Computed values

formula	space group	system	functional	remark	result	observed
Ba16Zr7VO32	P4/mmm, No. 123	-	r²SCAN0	-	density 6.11 g/cm³; decomposition energy ΔEd (compound minus competing phases) 6 meV/atom	-
TiNb12Sn3	Pmmm, No. 47	-	DFT (r2SCAN)	-	bulk modulus K 169 GPa	-
Pd7SnSb2	I4/mmm, No. 139	-	DFT (r2SCAN)	-	density 10.25 g/cm³; decomposition energy ΔEd (compound minus competing phases) 30 meV/atom; cohesion energy 4.15 eV/atom; total DOS at the Fermi energy 0.27 per eV per atom	-
ordered Mg0.25Zn0.75O	Cm, No. 8	-	DFT (r2SCAN)	-	theoretical smallest valence-to-conduction band separation at the same k-point 1.81 eV	Mg0.25Zn0.75O (alloy, wurtzite, P63mc): band gap 3.8 eV (film, 300 K, optical absorption)
Sm2Co5Ga2	R-3m, No. 166	-	DFT (r2SCAN)	-	ΔEf -0.22 eV/atom	-
PtBrCl (10-10)	R-3m, No. 166	-	r²SCAN+rVV10	-	surface energy per unit area 0.17 J/m^2	-
Ti3GaO	Pm-3m, No. 221	-	DFT (r2SCAN)	-	total magnetic moment per atom 0.56 μ_B/atom	-
stannite Cu2ZnSiS4	-	-	hybrid DFT (HSE06)	-	theoretical smallest valence-to-conduction band separation at the same k-point 2.55 eV	Cu2ZnSiS4 (wurtz-stannite, Pmn21): smallest direct gap 3.48 eV (single crystal, E parallel to c, extrapolated to 0 K, piezoreflectance)
RbNaPdSb2	Cmcm, No. 63	-	r²SCAN+rVV10	-	total magnetic moment per atom 0.00 μ_B/atom	-
CaPb7Ti8O24	P4mm	-	B3LYP	-	ΔEf -2.66 eV/atom	-
Bi4Rh3IrS4	R3, No. 146	-	DFT (r2SCAN)	-	average volume per atom 19.7 Å^3/atom	-
La3Cu2	R-3	(11-20) surface	DFT (r2SCAN)	-	WF 2.71 eV	-
LaZn3Ge	Cmcm	(110) surface	DFT (r2SCAN)	-	WF 3.75 eV	-
LaY7O12	C2/c	(011) surface	band alignment (HSE06, as a correction to r²SCAN)	-	ΔEc relative to GaN (HSE06) 2.12 eV; HSE06 valence band offset (hole barrier) from GaN 0.29 eV; limiting energy barrier from GaN at the lowest-energy facet with the HSE06 hybrid functional 0.29 eV	-
Ba2TiO4	I4/mmm, No. 139	-	DFT (r2SCAN)	-	bulk modulus K 114 GPa	-
Zr4PtGa	P4/mcc	-	DFT (r2SCAN)	-	density 8.54 g/cm³; decomposition energy ΔEd (compound minus competing phases) 16 meV/atom; cohesion energy 5.87 eV/atom; total DOS at the Fermi energy 1.00 per eV per atom	-
La9Ni5O19	P4/mmm, No. 123	-	DFT (r2SCAN)	-	average volume per atom 13.0 Å^3/atom	-
ZnGeC8O8N12H20Cl4	P-1, No. 2	-	HSE06+D3	-	average volume per atom 10.6 Å^3/atom	-
Zr2CoAs (012)	P21/m, No. 11	-	DFT (r2SCAN)	-	surface energy per unit area 1.49 J/m^2	-
c-Zr3N4	-	zinc at an interstitial site (Zn_{i})	DFT (r2SCAN)	may include the filling of a band	Zn binding energy (one added atom) -6.71 eV; voltage for inserting one zinc atom -3.36 V	-
PdAl3	P21/m	(10-1) surface	the study of adsorption in the RPA (on RPBE's orbitals and structures)	-	RPA site-preference energy of CO (top minus best other site) -0.21 eV; RPA site energy difference for adsorbed H (atop minus most favorable other site) -0.05 eV	-
BiMnO3	C2/c	-	r²SCAN+U	-	largest local moment 3.42 μ_B; saturation magnetization 0.75 T; energy of the lowest non-ferromagnetic order relative to the ferromagnetic state 29 meV per magnetic atom	saturation moment per atom 0.784 μB (monoclinic distorted perovskite, magnetization); BiMnO3 (monoclinic perovskite, C2): ordered moment 3.2 μB (for Mn, 20 K, neutron powder diffraction)
SrIn	Fdd2, No. 43	-	r²SCAN+rVV10	-	ΔEf -0.56 eV/atom	-
Rb7Na4Ce4CuF24	P1, No. 1	-	r²SCAN+U	the magnetic order is undecided	total magnetic moment per atom 0.10 μ_B/atom	-